Benchmark for C30H18N4 (P-1)

### Volume
| source | value | notes |
|---|---|---|
| r²SCAN+rVV10 | 9.83 Å³/atom | calculated |
| experiment | 10.63 Å³/atom | 295 K, diffraction |